MoS2, sheet | Stillinger-Weber (force field) (remark: without LO-TO splitting) | top optical phonon 506 cm⁻¹
AsB$_{2}$Sb in P3m1, -2.4% biaxial strain in the (0001) plane | DFT (PBEsol) (remark: without LO-TO splitting) | top optical phonon 695 cm⁻¹
beta-Sn in I41/amd, +2% biaxial strain in the (001) plane | PW91 (remark: without LO-TO splitting) | top optical phonon 101 cm⁻¹ [expt.: unstrained Sn (beta-Sn, body-centred tetragonal, I41/amd): highest zone-centre phonon = 125.1 cm⁻¹ (300 K, Raman scattering)]
N$_{2}$SiZn in P3m1 | PET-OMAD-S (machine-learned potential) (remark: without LO-TO splitting) | top optical phonon 999 cm⁻¹
Cs$_{2}$F$_{12}$Fe$_{3}$Zr in R-3m | PET-OMat-S (machine-learned potential) (remark: without LO-TO splitting) | top optical phonon 567 cm⁻¹
zinc blende SZn, -1.2% biaxial strain in the (001) plane | DFT (PBE) (remark: without LO-TO splitting) | top optical phonon 271 cm⁻¹ [expt.: unstrained SZn (F-43m): highest zone-centre phonon = 278 cm⁻¹ (at 16 K, by Raman scattering)]
GaSe, sheet | MACE-MPA-0 (machine-learned potential) (remark: without LO-TO splitting) | top optical phonon 281 cm⁻¹
AgAuZn$_{2}$ in Fm-3m | r2SCAN meta-GGA (remark: without LO-TO splitting) | top optical phonon 149 cm⁻¹
skutterudite Os$_{4}$P$_{12}$Y | MACE-MPA-0 (machine-learned potential) (remark: without LO-TO splitting) | top optical phonon 430 cm⁻¹
B20 CoSi, +2.4% biaxial strain in the (111) plane, other dimensions held | GFN1-xTB (tight binding) (remark: without LO-TO splitting) | top optical phonon 371 cm⁻¹ [expt.: unstrained CoSi (P213): highest zone-centre phonon = 420 cm⁻¹ (single crystal, infrared reflectivity)]
ordered Al$_{0.5}$Ga$_{0.5}$Sb in P-4m2 | PET-OMAD-S (machine-learned potential) (remark: without LO-TO splitting) | top optical phonon 322 cm⁻¹
HgMg$_{5}$ in P2/m | PET-OMat-S (machine-learned potential) (remark: without LO-TO splitting) | top optical phonon 254 cm⁻¹